formula	space group	system	theory	remark	result	measured
NbTaSc2N4	P3m1	-	r²SCAN	-	near-Fermi-level density of states (DOS, window half-width ≈ 0.4 eV) 0.106 states/eV per atom	-
Sn6Cu5Co	P-3m1	-1% uniaxial deformation along [1-100]	GGA-PBE	-	near-Fermi-level density of states (DOS, window half-width ≈ 0.4 eV) 0.454 states/eV per atom; E_strain 0.489 meV atom⁻¹; uniaxial stress σ (positive in tension) -0.688 GPa	-
ReW2NbS8	P3m1	-	DFT-LDA	-	near-Fermi-level density of states (DOS, window half-width ≈ 0.4 eV) 0.381 states/eV per atom	-
W2F5	C2/c	-	rSCAN	-	near-Fermi-level density of states (DOS, window half-width ≈ 0.4 eV) 0.675 states/eV per atom	-
Zn2Ni7CoLa2	P-6m2	(0001) in-plane biaxial strain of +1%	r²SCAN	-	near-Fermi-level density of states (DOS, window half-width ≈ 0.4 eV) 0.778 states/eV per atom; spin polarisation of the electronic states near the Fermi level -40.49 %; largest local spin magnetic moment μ_spin 1.554 Bohr magnetons	-
Nb2Sr3S7	C2/m	-	GGA-PBEsol	-	near-Fermi-level density of states (DOS, window half-width ≈ 0.4 eV) 0.262 states/eV per atom	-
Sn6Mn6Hf	P6/mmm	+0.75% uniaxial deformation along [0001]	GGA-PBEsol	-	near-Fermi-level density of states (DOS, window half-width ≈ 0.4 eV) 0.550 states/eV per atom; spin polarisation of the electronic states near the Fermi level -2.62 %; largest local spin magnetic moment μ_spin 2.269 Bohr magnetons; E_strain 0.616 meV atom⁻¹; uniaxial stress σ (positive in tension) 1.864 GPa	unstrained Sn6Mn6Hf (P6/mmm): ordered moment 2.18 μB (powder, for Mn, 2 K, neutron diffraction)
NbTiO4	Pca21	-3.6% equibiaxial strain in (100), other strain components zero	GGA-PBE	doubtful	near-Fermi-level density of states (DOS, window half-width ≈ 0.4 eV) 0.474 states/eV per atom; spin polarisation of the electronic states near the Fermi level 14.18 %	-
MoSnTi2S8	C2/m	-	r²SCAN	-	near-Fermi-level density of states (DOS, window half-width ≈ 0.4 eV) 0.381 states/eV per atom	-
PtTi3Si4	P21/m	+2.4% uniaxial deformation along [100]	GGA-PBE	-	near-Fermi-level density of states (DOS, window half-width ≈ 0.4 eV) 0.524 states/eV per atom; E_strain 1.905 meV atom⁻¹; uniaxial stress σ (positive in tension) 1.718 GPa	-
TaW3Se8	Pmm2	+3% biaxial strain in the (010) plane, other dimensions held	GGA-PBEsol	doubtful	near-Fermi-level density of states (DOS, window half-width ≈ 0.4 eV) 0.249 states/eV per atom	-
Sc2Ge2Te5	P-3m1	P-3m1 configuration, 43% heteroatomic pairs	rev-vdW-DF2	doubtful	near-Fermi-level density of states (DOS, window half-width ≈ 0.4 eV) 0.202 states/eV per atom	-
Al2InNiBe2	Pm	under 12 GPa	LAK	-	near-Fermi-level density of states (DOS, window half-width ≈ 0.4 eV) 0.291 states/eV per atom	-
La5Si5I3	C2/m	-	GGA-PBEsol	-	near-Fermi-level density of states (DOS, window half-width ≈ 0.4 eV) 0.387 states/eV per atom	-
indium monoantimonide (InSb)	P63/mmc	-	r²SCAN	-	near-Fermi-level density of states (DOS, window half-width ≈ 0.4 eV) 0.519 states/eV per atom; E − EWZ 218.1 meV atom⁻¹	-
ordered W0.75Mo0.25Te2	Pm	+1.5% uniaxial deformation along [001]	PBE+D3(BJ)	-	near-Fermi-level density of states (DOS, window half-width ≈ 0.4 eV) 0.306 states/eV per atom; E_strain 0.706 meV atom⁻¹; uniaxial stress σ (positive in tension) 0.402 GPa	-
Ga5InN5Sb	P3m1	-	DFT-LDA	-	near-Fermi-level density of states (DOS, window half-width ≈ 0.4 eV) 0.108 states/eV per atom	-
Mn2PBr	P-6m2	constrained to the Cu2PBr lattice	rev-vdW-DF2	-	near-Fermi-level density of states (DOS, window half-width ≈ 0.4 eV) 0.775 states/eV per atom; spin polarisation of the electronic states near the Fermi level -49.72 %; largest local spin magnetic moment μ_spin 3.981 Bohr magnetons	-
Cu3NiIr2Co2	P1	(001) in-plane biaxial strain of +1.6%	GGA-PBE	-	near-Fermi-level density of states (DOS, window half-width ≈ 0.4 eV) 1.135 states/eV per atom; spin polarisation of the electronic states near the Fermi level -37.71 %; largest local spin magnetic moment μ_spin 1.848 Bohr magnetons; E_strain 7.594 meV atom⁻¹; half-trace of the in-plane stress tensor (compression negative) 5.914 GPa	-
ReMo2WS8	P3m1	(0001) in-plane biaxial strain of +2.25%	GGA-PBE	-	near-Fermi-level density of states (DOS, window half-width ≈ 0.4 eV) 0.261 states/eV per atom; spin polarisation of the electronic states near the Fermi level 19.35 %; largest local spin magnetic moment μ_spin 0.427 Bohr magnetons	-
MoW2Nb	C2/m	C2/m configuration, 44% heteroatomic pairs	GGA-PBE	-	near-Fermi-level density of states (DOS, window half-width ≈ 0.4 eV) 0.446 states/eV per atom	-
NiRu5Ge3Si3	Imm2	under uniaxial strain of +2.4% in the [010] direction, other dimensions fixed	r²SCAN	-	near-Fermi-level density of states (DOS, window half-width ≈ 0.4 eV) 0.404 states/eV per atom; E_strain 6.930 meV atom⁻¹; uniaxial stress σ (positive in tension) 7.082 GPa	-
HfSi5C4Ge2	Pmm2	(100) in-plane biaxial strain of -1.6%	GFN1-xTB (tight binding)	-	near-Fermi-level density of states (DOS, window half-width ≈ 0.4 eV) 0.118 states/eV per atom	-
Cu2Sn3CdO6	P4mm	-	r²SCAN	-	near-Fermi-level density of states (DOS, window half-width ≈ 0.4 eV) 0.228 states/eV per atom; spin polarisation of the electronic states near the Fermi level -6.84 %	-
LaPdFeGe2	F222	-2.4% biaxial strain in the (001) plane	GGA-PBE	-	near-Fermi-level density of states (DOS, window half-width ≈ 0.4 eV) 0.778 states/eV per atom; largest local spin magnetic moment μ_spin 2.108 Bohr magnetons	-
Y2Sc2AlInP6	P2/m	-	r²SCAN	-	near-Fermi-level density of states (DOS, window half-width ≈ 0.4 eV) 0.115 states/eV per atom	-
Co8IrTa2Ti	Cm	(001) in-plane biaxial strain of -1%	GGA-PBE	-	near-Fermi-level density of states (DOS, window half-width ≈ 0.4 eV) 1.106 states/eV per atom; E_strain 4.388 meV atom⁻¹; half-trace of the in-plane stress tensor (compression negative) -5.687 GPa	-
SnSi11	C222	(001) in-plane biaxial strain of +1.6%	GFN1-xTB (tight binding)	-	near-Fermi-level density of states (DOS, window half-width ≈ 0.4 eV) 0.515 states/eV per atom; E_strain 6.730 meV atom⁻¹; half-trace of the in-plane stress tensor (compression negative) 3.787 GPa	-
W2GeSiO8	Pmmm	-	GGA-PBE	doubtful	near-Fermi-level density of states (DOS, window half-width ≈ 0.4 eV) 0.332 states/eV per atom	-
Fe4Sr4O11	Cmmm	-3% uniaxial deformation along [001]	rev-vdW-DF2+U	-	near-Fermi-level density of states (DOS, window half-width ≈ 0.4 eV) 0.078 states/eV per atom; spin polarisation of the electronic states near the Fermi level 76.25 %; largest local spin magnetic moment μ_spin 4.147 Bohr magnetons	unstrained Fe4Sr4O11 (orthorhombic oxygen-vacancy-ordered perovskite, Cmmm): ordered moment 3.55 μB (powder, for Fe, neutron diffraction)
In6N5P	P3m1	-	r²SCAN	-	near-Fermi-level density of states (DOS, window half-width ≈ 0.4 eV) 0.059 states/eV per atom	-
vanadia (V2O5)	Pmm2	-	GGA-PBE	-	near-Fermi-level density of states (DOS, window half-width ≈ 0.4 eV) 0.149 states/eV per atom	-